With HSEsol, we obtain for the (0 0 1) surface of monoclinic CsAlSe2 in C2/c, #15 (slab thickness = 11.1 Å) a calculated smallest direct gap of 3.442 eV.
Calculations on monoclinic BaCa4TeSe4 in C2/m, #12 with PET-OMAD-S (machine-learned potential) yield a bulk modulus of 44 GPa.
With r2SCAN, we obtain for the (0 0 1) surface of perovskite InCrO3 (slab thickness = 10.3 Å) (remark: not the ground state) an electron affinity of 4.2 eV.
Calculations on cubic LiZrAu4 in F-43m, #216 with r2SCAN yield a formation energy of -0.2 eV/atom.
Experimentally, bulk Ni3Si (Pm-3m) has a band gap of 0 eV (metallic, no gap). Calculations on the (1 0 0) surface of tetragonal trinickel silicide (Ni3Si) in I4/mmm, #139 (slab thickness = 3.5 Å) with HSE03 yield a calculated band gap of 0.0 eV.
Calculations on monoclinic cupric molybdate (CuMoO4) in C2/c, #15 with PBEsol (remark: doubtful) yield a density of states within about 0.4 eV of the Fermi level of 0.211 states/eV per atom.
With PBEsol, we obtain for hexagonal YFe6Si6 in P6/mmm, #191 a lowest optical phonon at the zone centre (negative if imaginary) of 137.4 cm⁻¹.
With r2SCAN, we obtain for Cu incorporated on the Pd sublattice in monoclinic Na2PdNiO4 in P2/m, #10 (with 16.7% copper) a density of states within about 0.4 eV of the Fermi level of 0.166 states/eV per atom, a spin polarisation near the Fermi level of 32.96 %, a net spin moment of the cell of 12.93 μB and a largest spin moment on one atom of 1.607 μB.
With LDA, we obtain for the (1 0 0) surface of orthorhombic Ni3Al2 in Fdd2, #43 (slab thickness = 6.3 Å) a density of states within about 0.2 eV of the Fermi level of 0.667 states/eV per atom.
Calculations on the (1 1 0) surface of tetragonal MnFe3Ni2 in P4mm, #99 (slab thickness = 8.0 Å) with HSE06 yield a net magnetic moment of 2.5 μB/atom.
With HISS, we obtain for In6PAs5 in R3 a calculated widest gap near the Fermi level of 0.916 eV and a calculated gap between filled and empty levels of 0.916 eV.
Calculations on monoclinic Ta4W3 in Cm, #8 with r2SCAN yield a lattice constant a of 10.26 Å, a lattice constant b of 3.228 Å, a lattice constant c of 7.264 Å, a density of 17.79 g/cm³, a mean distance to the nearest neighbour of 2.765 Å and a β of the conventional cell of 98.14 °.
Calculations on Pb incorporated on the Cu sublattice in monoclinic ScCuSnS3 in P21/m, #11 (1/6 substitution) with LDA (remark: doubtful: it includes the strain energy of another functional's geometry) yield a substitution energy of 2.3 eV.
Calculations on N incorporated on the O sublattice (3-fold site) in orthorhombic SrCuO2 (1/16 substitution) with PBEsol yield a substitution energy of 3.3 eV.
With r2SCAN, we obtain for the (0 1 0) surface of monoclinic LaYO4 in Cm, #8 (slab thickness = 5.9 Å) an electron affinity of 1.0 eV.
Calculations on a neutral P vacancy defect (next to 2 Ga and 2 In) in monoclinic In3GaP2Sb2 in Pm, #6 (32-atom supercell, referenced to the pure elements) with mBEEF (remark: doubtful: it includes the strain energy of another functional's geometry) yield a formation energy of 1.4 eV.
Calculations on orthorhombic CdZn2SSe2 in C222, #21 with PET-OMat-S (machine-learned potential) yield a volume of 22 Å³/atom.
With HSE06, we obtain for tetragonal In2AlPAs2 in I-4m2, #119 a lattice constant a of 4.160 Å, a lattice constant c of 17.70 Å, a density of 4.743 g/cm³, a mean distance to the nearest neighbour of 2.516 Å and a shortest distance between two atoms of 2.479 Å.
Calculations on a sheet of Y2OBr2 in C2/m (2 layers) with HSE06+D3(BJ) yield a calculated band gap of 0.4 eV.
With HSE06, we obtain for a neutral F vacancy defect (site 1 of 3) in orthorhombic CsY2F7 in Cmmm, #65 (40 atoms per supercell) a mean outward shift of the defect site's first shell of neighbours of 0.039 Å and a largest shift of a host atom of 0.052 Å.
Experiment gives ScVO4 (I41/amd) an optical gap of 3.49 eV (77 K, lowest band of the luminescence excitation spectrum). With GAM, we obtain for scheelite-type ScVO4 in I41/a a calculated widest gap near the Fermi level of 2.334 eV and a calculated gap between filled and empty levels of 2.334 eV.
Calculations on monoclinic Mg2La3B in P2/m, #10 with SevenNet-0 (machine-learned potential) yield a volume of 29 Å³/atom.
Calculations on a sheet of CaMgP2Se6 in R3 (4 layers) with rVV10 (remark: doubtful) yield an ionization energy of 6.3 eV.
With PBEsol, we obtain for the (0 1 0) surface of monoclinic In4AlAs3Sb2 in Cm, #8 (slab thickness = 6.5 Å) a calculated band gap of 0.3 eV.
With r2SCAN+SOC, we obtain for the (11-20) surface of trigonal RbNaHgF6 in P312, #149 (slab thickness = 8.8 Å) a surface energy of 0.2 J/m2.
With PBEsol, we obtain for the (010) surface of CaMnF6 in C2/m (5.7 Å film) an electron affinity of 5.6 eV.
With DSH, we obtain for Au substituting for Ga in beta-GaSe in P63/mmc (1 in 16) (remark: doubtful: the step to a band edge, which was taken from another method's bands, may not hold here) a calculated gap between filled and empty levels of 0.746 eV.
With PBEsol, we obtain for O substituting for N in SrNiSiN in P4/nmm (1 in 8) a density of states within about 0.4 eV of the Fermi level of 0.357 states/eV per atom.
With r2SCAN, we obtain for ScRu3Sn2 in P-3m1 a lattice constant a of 4.516 Å, a lattice constant c of 11.04 Å, a density of 9.974 g/cm³, a mean distance to the nearest neighbour of 2.711 Å and a shortest distance between two atoms of 2.680 Å.
Calculations on a 2D sheet of monoclinic Sb4S3Te3 in P2/m, #10 (1-layer) with rVV10 yield an electron affinity of 5.1 eV.
Calculations on tetragonal CrIr2Rh in I-4m2, #119 with LDA (remark: doubtful: it includes the strain energy of another functional's geometry) yield a formation energy of -0.1 eV/atom.
With optB86b-vdW, we obtain for Ni8AgCu3Sn4 in P4/mmm a density of states within about 0.4 eV of the Fermi level of 0.554 states/eV per atom.